compound & space group & system & method & remark & result & observed \\
\hline
hexaindium heptasulfide & P21/m & - & r2SCAN & - & cell volume per atom 23.4 Å³/atom & volume = 22.86 Å³/atom (diffraction) \\
CoN & F-43m & - & HSE06 & - & density of states within about 0.2 eV of the Fermi energy 0.569 states/eV per atom; ⟨vF⟩ 6.161 10⁵ m/s & - \\
RuCoPtAl & F-43m & - & SOGGA & - & cell volume per atom 13.2 Å³/atom & - \\
VTaCoSi2 & I-4m2 & - & PBEsol & - & cell volume per atom 14.5 Å³/atom & - \\
Ru2RhAl & P4/mmm & - & r2SCAN & - & formation energy per atom -0.13 eV atom⁻¹ & - \\
magnesium indium oxide & Cmce & - & SCAN & - & cell volume per atom 12.2 Å³/atom & - \\
CaGeH6 & R-3 & - & SevenNet-l3i5 (machine-learned potential) & - & cell volume per atom 11.2 Å³/atom & - \\
ordered Sn0.75Si0.25O2 & C222 & - & SG4 & - & lowest ω_opt(Γ) (< 0 if imaginary) 83.45 cm^-1 & - \\
CuInSb & I4mm & - & rVV10 & - & density of states within about 0.2 eV of the Fermi energy 0.436 states/eV per atom; ⟨vF⟩ 8.308 10⁵ m/s & - \\
Ga3Al3P4Sb2 & P3m1 & - & PBEsol & - & lowest ω_opt(Γ) (< 0 if imaginary) 36.98 cm^-1 & - \\
Ag2HgGeO4 & Aem2 & - & vdW-DF-cx & doubtful: it includes the strain energy of another functional's geometry & formation energy per atom -0.74 eV atom⁻¹ & - \\
RuCu3Al5 & I-4m2 & -1.2% uniaxial strain parallel to [100] & OFR2 & - & calculated VBM–CBM gap 0.00 eV & - \\
Pb3S4 & Pbam & - & r2SCAN & - & median optical excitation energy 3.659 eV & - \\
CaSnTeO6 & P312 & +1% uniaxial strain parallel to [1-100] & r2SCAN & - & calculated minimum direct band gap 3.663 eV & - \\
magnesium oxide & P3m1 & - & r2SCAN & - & median optical excitation energy 10.18 eV & - \\
CrWMo2C2N2 & P-3m1 & - & HSE06 & - & calculated VBM–CBM gap 0.00 eV & - \\
RbBiSTe & R3m & - & SevenNet-0 (machine-learned potential) & - & second-order elastic constant C44 12.83 GPa; Poisson's ratio (Voigt–Reuss–Hill average) 0.329; polycrystalline longitudinal sound velocity 2.742 km/s; transverse acoustic velocity vT in polycrystalline form 1.384 km/s; Debye temperature from elastic constants 141.7 K & - \\
MnAgGa2Te4 & I-42m & - & PBEsol & - & compression modulus 41 GPa & - \\
Fe3Co4 & R3 & - & r2SCAN & - & calculated VBM–CBM gap 0.00 eV & - \\
PdCuIn2 & P-6m2 & - & BEEF-vdW & - & cell volume per atom 19.3 Å³/atom & - \\
Ag2SiS3 & Cmc21 & - & PBEsol & - & formation energy per atom -0.38 eV atom⁻¹ & - \\
TiCoGe & P-62m & +1.6% uniaxial strain parallel to [0001] & PBEsol & - & net magnetic moment μ 0.00 Bohr magnetons per atom & - \\
TiVB2 & P21/c & - & PET-OMat-S (machine-learned potential) & - & cell volume per atom 9.9 Å³/atom & - \\
PtSSe & P3m1 & -3% biaxial strain in the (0001) plane & r2SCAN+rVV10 & - & relative change in the (0001) interplanar spacing 6.813 % & - \\
Ta8Hg & I4/mmm & +2.4% strain along [110], no Poisson relaxation & PBEsol & - & density of states within about 0.2 eV of the Fermi energy 0.854 states/eV per atom; ΔE vs. the undeformed cell 9.220 meV per atom; longitudinal stress in uniaxial tension (+) or compression (−) 6.826 GPa & - \\
MoCo2Ni & I4/mmm & - & PBEsol & - & density of states within about 0.2 eV of the Fermi energy 1.214 states/eV per atom; ⟨vF⟩ 2.220 10⁵ m/s & - \\
Ba2SrIn2As4 & C2/m & - & WC & - & calculated VBM–CBM gap 0.18 eV & - \\
CaAu2GeS2Se2 & C2 & - & rev-vdW-DF2 & - & formation energy per atom -0.65 eV atom⁻¹ & - \\
Ga4NPSb2 & R3m & - & r2SCAN & - & density of states within about 0.2 eV of the Fermi energy 0.124 states/eV per atom & - \\
LaCoZn3 & Pm-3m & - & LDA & - & net magnetic moment μ 0.00 Bohr magnetons per atom & - \\
V2Pt3 & Immm & at 1.5 GPa & PBEsol & - & cell volume per atom 14.0 Å³/atom & - \\
VRh & Cmmm & -1.5% uniaxial strain parallel to [010] & MACE-MPA-0 (machine-learned potential) & - & cell volume per atom 13.6 Å³/atom & unstrained VRh (P4/mmm): volume = 13.58 Å³/atom (diffraction) \\